PBEsol gives sodium bismuth sulfide (R-3m, No. 166) (at a pressure of 1.5 GPa) a calculated smallest direct gap of 1.508 eV. Experimentally, NaBiS2 (alloy, Fm-3m) has a band gap of 1.4 eV (nanostructure, optical absorption).
rev-vdW-DF2 predicts that As<sub>4</sub>CaMgZn<sub>4</sub> (P2/m, No. 10) (remark: doubtful: the gap is so narrow that the bands may be crossed or inverted) has a calculated smallest direct gap of 0.170 eV.